{"compound": "ordered BeTe0.75Se0.25", "space_group": "P-4m2, No. 115", "method": "HSE06", "calculated minimum direct band gap [eV]": 2.63}
{"compound": "K1 Sb1", "space_group": "P21/c, No. 14", "lab value": "band gap 0.9 eV", "method": "HSE06", "calculated minimum direct band gap [eV]": 1.25}
{"compound": "N4 Si2 Zr1", "space_group": "Pbam, No. 55", "method": "r2SCAN", "calculated minimum direct band gap [eV]": 0.54}
{"compound": "CrBO3", "space_group": "R-3c", "method": "r2SCAN+U", "calculated minimum direct band gap [eV]": 2.77}
{"compound": "Au1 F4", "space_group": "Fdd2, No. 43", "method": "HSE06", "calculated minimum direct band gap [eV]": 2.09}
{"compound": "Mg3 Mn2 O5", "space_group": "R-3m, No. 166", "method": "r2SCAN+U", "calculated minimum direct band gap [eV]": 3.03}
{"compound": "Mg1 Na2 Sc2 Te5", "space_group": "P3m1, No. 156", "method": "HSE06", "calculated minimum direct band gap [eV]": 2.22, "calculated fundamental gap including spin–orbit effects [eV]": 1.26}
{"compound": "Cr3 O16 Ti5", "space_group": "Cm, No. 8", "method": "r2SCAN+U", "calculated minimum direct band gap [eV]": 0.39}
{"compound": "Mg3 O4 V1", "space_group": "Cmmm, No. 65", "method": "HSE06", "calculated minimum direct band gap [eV]": 3.45}
{"compound": "Fe3 S4 V1", "space_group": "P63mc, No. 186", "method": "HSE06", "calculated minimum direct band gap [eV]": 1.69}
{"compound": "SrMo6Se6", "space_group": "P-1", "method": "HSE06", "calculated minimum direct band gap [eV]": 0.34}
{"compound": "Cu1 Li3 S3 Sr1", "space_group": "R3m, No. 160", "method": "HSE06", "calculated minimum direct band gap [eV]": 3.16}
{"compound": "zavaritskite (BiOF)", "space_group": "P4/nmm, No. 129", "lab value": "band gap 3.6 eV (approximate value)", "method": "HSE06", "calculated minimum direct band gap [eV]": 4.27}
{"compound": "C1 O3 Sr1", "space_group": "P63/mmc, No. 194", "method": "HSE06", "calculated minimum direct band gap [eV]": 5.04, "calculated fundamental gap including spin–orbit effects [eV]": 5.04}
{"compound": "Ir1 Ni2 O5", "space_group": "P-1, No. 2", "method": "HSE06", "calculated minimum direct band gap [eV]": 1.11, "D_calc [g/cm3]": 7.70}
{"compound": "Cu1 Mo2 Pt1 S6", "space_group": "Pnma, No. 62", "method": "r2SCAN+rVV10", "calculated minimum direct band gap [eV]": 0.14}
{"compound": "B1 F1 Mg1 O2", "space_group": "Cmc21, No. 36", "method": "HSE06", "calculated minimum direct band gap [eV]": 6.79}
{"compound": "B7 Cl6 Co1 Mn1 Mo4 N7 Ni1 S8", "space_group": "P3, No. 143", "method": "HSE06", "calculated minimum direct band gap [eV]": 1.85}
{"compound": "PbHg2O2", "space_group": "R-3m", "method": "r2SCANh", "calculated minimum direct band gap [eV]": 1.18, "calculated fundamental gap including spin–orbit effects [eV]": 0.83, "D_calc [g/cm3]": 9.47, "E_hull (compound itself excluded from the hull) [meV atom⁻¹]": 97}
{"compound": "Bi1 Nb1 O4", "space_group": "P21, No. 4", "lab value": "Bi1 Nb1 O4 (phase not stated): band gap 2.6 eV; Bi1 Nb1 O4 (P-1): optical gap 3.36 eV (at an unstated temperature, by diffuse reflectance, on a polycrystal)", "method": "HSE06", "calculated minimum direct band gap [eV]": 4.15, "calculated fundamental gap including spin–orbit effects [eV]": 3.54}
{"compound": "Cs2 O3 Pb2", "space_group": "I213, No. 199", "method": "HSE06", "calculated minimum direct band gap [eV]": 2.46}
{"compound": "Ir1 O5 P2", "space_group": "C2/m, No. 12", "method": "r2SCAN+rVV10", "calculated minimum direct band gap [eV]": 1.63}
{"compound": "Cu3 Ga2 In3 P2 S6", "space_group": "I-42m, No. 121", "method": "HSE06", "calculated minimum direct band gap [eV]": 1.60}
{"compound": "B6 H24 La1 Sc1", "space_group": "Fm-3, No. 202", "method": "r2SCAN", "calculated minimum direct band gap [eV]": 4.50}